Simulation summary

The (110) surface of NaLiAl2Se4 (C2221) (13.2 Å film) was studied in PBE+D3(BJ), where its electron affinity (EA) equals 3.02 eV. Within PET-OMat-S (machine-learned potential), a neutral Pt-on-Cu antisite (next to 8 Al and 2 Ru) in RuPtCu2Al8 (C222) (36-atom cell, from the pure elements) is found to have an energy of formation of -1.34 eV. Within DFT-LDA, the (001) AgCuF4 surface (P21/c, No. 14) (film thickness 10.6 Å) is found to have a surface energy γ of 0.29 J/m^2. Within DFT-LDA, a 2D form of MoReS3Se (Pm, No. 6) (2 ML) is found to have a calculated energy gap of 0.00 eV. A 2D form of Janus SnSSe (1 monolayer) was studied in r2SCAN meta-GGA (remark: doubtful), where its E_vac − E_VBM equals 6.58 eV. A tungsten-on-titanium substitution (W_Ti) in ZnTiIr2 (Fm-3m, No. 225) (W doping level: 7.69%) was studied in DFT (PBE) (remark: doubtful), where its electronic density of states near the Fermi level (within about 0.4 eV) equals 0.290 states/eV per atom. Within DFT (PBE), a neutral missing germanium atom (v_Ge) in Si2CGe (Pmm2, No. 25) (periodic cell with 32 atoms) is found to have an average outward displacement of the defect's nearest neighbors of -0.040 Å and a largest host-atom relaxation distance of 0.500 Å. The (110) surface of Ba2ZnMoO6 (Fm-3m) (5.8 Å film) was studied in DFT (PBEsol), where its calculated energy gap equals 2.17 eV. Within DFT (PBEsol), Sc2InN3 (I4/mmm, No. 139) is found to have a cell volume per atom of 11.6 Å^3/atom. rock-salt SnAs was studied in r2SCAN+D3(BJ), where its electronic density of states near the Fermi level (within about 0.2 eV) equals 0.297 states/eV per atom and its Fermi-surface average of vF equals 15.49 10⁵ m/s. Within r2SCAN meta-GGA, Hf4ZrC5 (Immm) is found to have a cell volume per atom of 12.6 Å^3/atom. Within DFT-LDA, a selenium-on-nitrogen substitution (Se_N) (site 6 of 6) in In2GaAl3N6 (P3m1, No. 156) (Se doping level: 16.7%) (remark: doubtful) is found to have a M_tot per cell of 0.120 μB and a highest spin magnetic moment among all atomic sites of 0.074 μB. Within DFT-LDA, Sr2ZrTiO6 (P4/mmm, No. 123) is found to have a density of 5.404 g/cm^3, an average nearest-neighbor distance of 2.122 Å, a lattice parameter a of 5.612 Å, a c-axis length of 4.003 Å and an average distance between Sr and its 12 nearest neighbours of 2.815 Å. Within HSE06@PBE, GeSi2 (Imma, No. 74) is found to have a calculated direct gap Eg,dir of 1.536 eV. Within MACE-MPA-0 (machine-learned potential), a neutral missing nitrogen atom (v_N) in HfNbN2 (P3m1, No. 156) (36-atom cell, chemical potentials of the pure elements) is found to have an energy of formation of 2.30 eV. In5NAs4 (R3m, No. 160) was studied in DFT (PBE), where its wavenumber of the lowest-lying optical phonon at the Brillouin zone centre (negative if imaginary) equals 29.84 1/cm. spinel ZnIn2O4 (Fd-3m, No. 227) was studied in AM05, where its bulk modulus B0 equals 146 GPa. Within DFT (PBE), the (001) β-Ag2Se surface (film thickness 7.7 Å) is found to have a surface energy γ of 0.16 J/m^2. Within r2SCAN meta-GGA, Lu3Pt3In2Sn (Amm2, No. 38) is found to have a density of 12.97 g/cm^3, an average nearest-neighbor distance of 2.834 Å, a lattice parameter a of 3.690 Å, a lattice constant b of 13.21 Å, a c-axis length of 7.656 Å and an average distance between Sn and its 4 nearest neighbours of 2.768 Å. Within PBE0@PBE, the (010) Si2N2O surface (Cmc21, No. 36) (film thickness 5.5 Å) is found to have an electron affinity (EA) of 2.93 eV. Within MACE-MPA-0 (machine-learned potential), an iron-on-molybdenum substitution (Fe_Mo) in WMoS4 (P-6m2, No. 187) (on 1 of 4 sublattice sites) (remark: doubtful: it includes the strain energy of another functional's geometry) is found to have an energy of substitution of 2.38 eV. the (100) SrSnP surface (P4/nmm, No. 129) (film thickness 10.8 Å) was studied in DFT (PBEsol), where its work function Φ equals 3.56 eV. Within WC, the (110) beta1-NiZn surface (film thickness 5.8 Å) is found to have a work function Φ of 4.45 eV. Sn3Ge5 (R3, No. 146) was studied in optB86b-vdW, where its electronic density of states near the Fermi level (within about 0.4 eV) equals 0.342 states/eV per atom. B substituting for N in TaN (P-62m) (1 in 18) was studied in DFT (PBEsol), where its electronic density of states near the Fermi level (within about 0.4 eV) equals 0.116 states/eV per atom. Within SevenNet-l3i5 (machine-learned potential), a boron substitutional on zinc (site 2 of 6) in Zn6S5Se (P3m1, no. 156) (1 in every 18 substituted) is found to have an energy of substitution of 2.12 eV. the (110) TiFe surface (Pm-3m, No. 221) (film thickness 16.5 Å) was studied in MACE-MPA-0 (machine-learned potential), where its surface energy γ equals 2.39 J/m^2. A 2D form of 3R-MoSSe (3 ML) was studied in HSE06@PBE (remark: doubtful), where its electron affinity (EA) equals 5.07 eV. Within HSE06@PBE, Ga4PAs3 (Cm, No. 8) is found to have a calculated direct gap Eg,dir of 1.204 eV. As measured, Ga4PAs3 (alloy, F-43m) has a band gap of 1.72 eV (film, photoluminescence). the (001) cubic TiS2 surface (film thickness 9.8 Å) was studied in HSE06 hybrid DFT, where its E_vac − E_VBM equals 6.44 eV. A titanium-on-gallium substitution (Ti_Ga) (4-fold site) in GaAlO3 (Cm, No. 8) (on 1 of 6 sublattice sites) was studied in HSE06+D3(BJ)-ATM, where its calculated widest band gap in the vicinity of the Fermi level equals 3.092 eV, its calculated E_gap (HOMO-LUMO) equals 2.058 eV, its M_tot per cell equals 1 μB and its highest spin magnetic moment among all atomic sites equals 0.630 μB. Experimentally, GaAlO3 (alloy, R-3c) has a band gap of 6.45 eV (film, XPS energy-loss onset). the (010) Zn3S2Se surface (Imm2, No. 44) (film thickness 11.6 Å) was studied in HSE06@PBE, where its electron affinity (EA) equals 3.41 eV.